Simulation summary

crystal & symmetry & system & observed & method & remark & result \\
\hline
β-BaZrP$_{2}$O$_{8}$ & - & - & - & HSE06@PBE & - & theoretical band gap 6.06 eV \\
rhombohedral NaAlSSe & No. 160 & - & - & DFT (LDA) & - & atomic volume 24.4 Å³ per atom \\
TaTe$_{2}$ & - & two-dimensional crystal & - & r2SCAN+rVV10 & - & mean density of states in a window of roughly ±0.2 eV centred on E$_{F}$ 0.891 states/eV per atom; average in-plane Young's modulus Y$_{2D}$ 71.60 N/m \\
Sn3SeTe2 & P-3m1 & at 8 GPa & - & DFT-PBE & - & atomic volume 27.1 Å³ per atom \\
trigonal SnGe$_{11}$ & No. 156 & - & - & PET-OMAD-S (machine-learned potential) & - & lowest ω$_{opt}$(Γ) (< 0 if imaginary) 31.93 cm⁻¹ \\
orthorhombic AuSn$_{8}$Sb & No. 21 & - & - & DFT-PBE & - & atomic volume 28.8 Å³ per atom \\
orthorhombic AlB$_{3}$N$_{4}$ & No. 25 & at p = 0.5 GPa & - & rev-vdW-DF2 & doubtful & m$_{h}$* (harmonic average over directions) 1.138 m_e \\
monoclinic Li$_{2}$AsPS$_{6}$ & No. 8 & (100) in-plane biaxial strain of +1% & - & DFT-PBE & - & atomic volume 22.9 Å³ per atom \\
rhombohedral LaBiAl$_{2}$O$_{6}$ & No. 155 & - & - & HSE06@PBE & - & theoretical band gap 3.97 eV \\
cubic LaB$_{6}$ & No. 221 & -3% biaxial strain parallel to (111), zero out-of-plane strain & - & DFT-PBEsol & - & mean density of states in a window of roughly ±0.2 eV centred on E$_{F}$ 0.124 states/eV per atom; E$_{strain}$ 26.14 meV/atom; mean in-plane stress σ$_{∥}$ (positive = tensile) -14.53 GPa \\
tetragonal SnSb$_{2}$S$_{2}$Te$_{2}$ & No. 119 & - & - & DFT-PBE & - & atomic volume 28.8 Å³ per atom \\
GeSb$_{2}$SeTe$_{3}$ & - & two-dimensional crystal, in-plane strain: +0.5%, biaxial & - & DFT-PBE & doubtful & ionization energy 4.49 eV \\
hexagonal MnZn$_{4}$S$_{5}$ & No. 186 & - & - & SevenNet-0 (machine-learned potential) & - & elastic Debye temperature θ$_{D}$ 309.3 K \\
α-GaN & - & (10$\bar{1}$0) in-plane biaxial strain of +2.4% & unstrained GaN (P63mc): highest zone-centre phonon 692 cm⁻¹ (300 K, inelastic x-ray scattering) & Tersoff (force field) & without LO-TO splitting & highest optical phonon frequency at Γ 761 cm⁻¹ \\
cubic SrHfO3 & Pm-3m & at 3 GPa & SrHfO3 (cubic perovskite, Pm-3m) at ambient pressure: band gap 6.1 eV & DFT (LDA) & - & theoretical band gap 3.63 eV \\
HfNbCN & P4/mmm & on the lattice of TiNbCN & - & DFT-PBEsol & - & C13 153.5 GPa; C33 1027 GPa; C44 183.0 GPa; polycrystalline Poisson's ratio ν (Hill average) 0.259; polycrystalline longitudinal sound velocity 8.020 km s⁻¹; transverse sound velocity v$_{t}$ of the polycrystalline aggregate 4.571 km s⁻¹ \\
orthorhombic Sr$_{3}$Ni$_{2}$O$_{5}$ & No. 71 & (100) in-plane biaxial strain of +1.2% & - & PBE+U & - & mean density of states in a window of roughly ±0.2 eV centred on E$_{F}$ 0.200 states/eV per atom; spin polarization near the Fermi level -20.84 %; highest spin magnetic moment among all atomic sites 0.906 μ_B \\
trigonal Ga$_{6}$N$_{3}$P$_{2}$As & No. 156 & +2.4% biaxial strain parallel to (0001), zero out-of-plane strain & - & revTPSS & - & mean density of states in a window of roughly ±0.4 eV centred on E$_{F}$ 0.070 states/eV per atom \\
trigonal GeSc$_{4}$Te$_{7}$ & No. 164 & +1.6% biaxial strain parallel to (0001), zero out-of-plane strain & - & HSEsol & - & theoretical minimum vertical band gap 1.758 eV \\
rhombohedral Li$_{8}$VO$_{6}$ & No. 148 & - & - & PW91 & - & highest spin magnetic moment among all atomic sites 0.939 μ_B \\
hexagonal Ti$_{6}$GaPb & No. 187 & - & - & PET-OMat-S (machine-learned potential) & without LO-TO splitting & highest optical phonon frequency at Γ 264 cm⁻¹ \\
hexagonal PbZnS$_{2}$ & No. 187 & - & - & HSE06@PBE & - & theoretical minimum vertical band gap 1.882 eV \\
monoclinic FeOCl & No. 13 & -1.5% [100] uniaxial strain & - & rVV10 & - & net spin moment 0.00 μB/atom \\
orthorhombic BaSr$_{2}$Ti$_{3}$O$_{9}$ & No. 65 & - & - & DFT-PBE & - & atomic volume 12.6 Å³ per atom \\
trigonal NaFe$_{2}$O$_{3}$ & No. 164 & - & a = 3.047, c = 7.778 Å (diffraction) & DFT-PBE & not the ground state & unit cell dimension a 3.069 angstrom; c 7.889 angstrom; crystal density 4.714 g cm⁻³; average nearest-neighbor distance 2.136 angstrom; shortest Na–X distance (X in the first shell) 2.401 angstrom; largest Na–ligand distance in the first coordination shell 2.401 angstrom \\
beta-quartz GeO$_{2}$ & - & - & - & DFT-PBEsol & doubtful & m$_{h}$* (harmonic average over directions) 3.089 m_e \\
orthorhombic SiCO$_{4}$ & No. 65 & - & - & SCAN & doubtful & m$_{h}$* (harmonic average over directions) 1.704 m_e \\
monoclinic Zr$_{4}$RuPt$_{3}$Si$_{4}$ & No. 6 & +3% [010] uniaxial strain & - & DFT-PBE & - & average transverse strain -0.900 % \\
Sb2Te3 & - & sheet, +1% biaxial strain in its plane & - & PBE+D3(BJ) & - & electron affinity χ 4.29 eV \\
FeSb & Cmcm & -0.5% biaxial strain in the (001) plane & - & DFT-PBEsol & - & atomic volume 16.7 Å³ per atom \\
monoclinic Zn$_{3}$As$_{2}$O$_{8}$ & No. 15 & in the unit cell of Zn$_{3}$P$_{2}$O$_{8}$ & - & HSE06@PBE & - & theoretical minimum vertical band gap 4.172 eV \\
ReO3-type WO$_{3}$ & - & (111) in-plane biaxial strain of -0.8% & - & DFT-PBEsol & - & E$_{strain}$ 1.922 meV/atom; mean in-plane stress σ$_{∥}$ (positive = tensile) -2.415 GPa \\